Calculated properties

We ran r2SCAN on KMnP3O9 (P-6c2) and found that its largest local spin magnetic moment μ_spin is 4.610 Bohr magnetons.

We ran r2SCAN+D3(BJ) on ordered In0.25Ga0.75Se (Cm) and found that its electron band mass is 0.14 m_0.

When PbCdS2O6 (Pm) (+0.75% biaxial strain in the (001) plane) is calculated with revPBE, the electron band mass is 1.05 m_0.

When ScBi2SbTe6 (R3m) (-1.2% biaxial strain parallel to (0001)) is calculated with LDA, the calculated electronic band gap is 0.40 eV.

We ran r2SCAN on ordered InP0.6As0.4 (I-4m2) (remark: without LO-TO splitting) and found that its highest Γ-point phonon frequency is 325 1/cm.

When Ti4O7Te (Pmm2) is calculated with MACE-MPA-0 (machine-learned potential), the E_form is -2.84 eV atom⁻¹.

When a two-dimensional (2D) nanosheet of SbVC2 (isotropic in-plane strain of -1.2%) is calculated with PBE, the strain-induced change in total energy is 5.129 meV per atom and the average in-plane stress σ_2D (+ tensile, − compressive) is -2.771 N/m.

When W3Re (Immm) (+3% [001] uniaxial strain) is calculated with LDA, the DOS within ~0.2 eV of E_F is 0.656 states/eV per atom and the ⟨v_F⟩ is 6.125 10⁵ m/s.

When Ge2Sc2Te5 (P-3m1) (+1.5% [0001] uniaxial strain) is calculated with rev-vdW-DF2, the lattice parameter a is 4.159 Å, the lattice parameter c is 17.31 Å, the ρ is 5.591 g/cm3, the mean nearest-neighbour distance is 2.919 Å, the minimum distance from Te to its nearest neighbors is 2.844 Å and the distance from Te to its farthest first-shell neighbor is 3.071 Å.

We ran PET-OMAD-S (machine-learned potential) on HgSnNAs (R3m) and found that its volume is 21.2 Å³/atom.

We ran PBE on a two-dimensional (2D) nanosheet of ordered In0.5Ga0.5Te and found that its E_vac − E_VBM is 5.34 eV.

We ran MACE-MPA-0 (machine-learned potential) on RuNiSi2 (P2_1) and found that its bulk elastic modulus is 199 GPa.

When Zr2TiSiO8 (I-4m2) is calculated with MACE-MPA-0 (machine-learned potential), the bulk elastic modulus is 194 GPa.

We ran GW (G₀W₀@PBE) on 2H-SnS2 (P-3m1) (-1.6% biaxial strain in the (0001) plane) and found that its calculated electronic band gap is 2.19 eV. As measured, SnS2 (P-3m1) has a band gap of 2.1 eV (n-type).

We ran rev-vdW-DF2 on B2NAs (P3m1) and found that its E_form is 0.28 eV atom⁻¹.

We ran B3LYP on KCdSb (P4/nmm) and found that its calculated electronic band gap is 0.00 eV.

When MnZn4 (Im-3m) (+1% uniaxial strain along [001]) is calculated with PBEsol (remark: not the ground state; doubtful), the DOS within ~0.4 eV of E_F is 0.756 states/eV per atom.

When Sc2PbZrO6 (P4/mmm) is calculated with PBE (remark: doubtful), the electron band mass is 0.45 m_0.

When ordered In0.5Ga0.5P (P3m1) (+2.4% biaxial strain parallel to (0001)) is calculated with r2SCAN, the calculated lowest direct band-gap energy E_dir is 0.797 eV. Experimentally, unstrained In0.5Ga0.5P (alloy, F-43m) has a band gap of 1.9 eV (295 K).

When CdHgSeTe (P3m1) is calculated with PBE (remark: doubtful: it includes the strain energy of another functional's geometry), the E_form is -0.30 eV atom⁻¹.

We ran rev-vdW-DF2 on molybdenum trioxide-II (+1% axial strain along [010] at fixed cross-section) and found that its mean nearest-neighbour distance is 1.773 Å, its minimum distance from Mo to its nearest neighbors is 1.684 Å and its distance from Mo to its farthest first-shell neighbor is 1.958 Å.

When V3TlO7 (P2_1/m) is calculated with PBE+U, the E_form is -2.19 eV atom⁻¹.

When MgPbS2 (Pmmn) is calculated with LDA, the E_form is -1.12 eV atom⁻¹.

We ran PBE on LaSbO3 (P2_1/m) (same cell size and shape as LaAsO3) and found that its mean nearest-neighbour distance is 2.065 Å and its mean Sb-site bond distance (CN = 3) is 1.979 Å.

When Ca2TiSnO6 (P4/mmm) is calculated with PBE, the volume is 12.6 Å³/atom.

We ran PBEsol on a sheet of Al2BN3 and found that its min. optical phonon freq. at Γ (imag. as negative) is 193.6 1/cm.

When VPtNi (Pmmm) is calculated with PBEsol, the bulk elastic modulus is 259 GPa.

When FePd (R-3m) (-3% biaxial strain in the (10-10) plane) is calculated with PBE, the net spin moment is 1.62 μ_B/atom. In the lab, unstrained Fe0.5Pd0.5 (alloy, Fm-3m) shows a saturation moment per atom of 1.586 μB.

We ran r2SCAN on ordered Si0.5Ge0.5 (P-6m2) (+1.6% biaxial strain parallel to (0001)) and found that its lattice parameter a is 3.969 Å, its lattice parameter c is 6.430 Å, its ρ is 3.812 g/cm3, its mean nearest-neighbour distance is 2.398 Å, its minimum distance from Ge to its nearest neighbors is 2.425 Å and its distance from Ge to its farthest first-shell neighbor is 2.473 Å.

When Co2ZrSnH6 (Amm2) is calculated with PET-OMat-S (machine-learned potential), the polycrystalline shear modulus in the Voigt-Reuss-Hill approximation is 30.04 GPa and the E_VRH is 81.12 GPa.

When VTaC2 (P-6) is calculated with PBEsol, the E_form is -0.03 eV atom⁻¹.

We ran PBEsol on Nb3Zn (Pmm2) and found that its volume is 16.8 Å³/atom.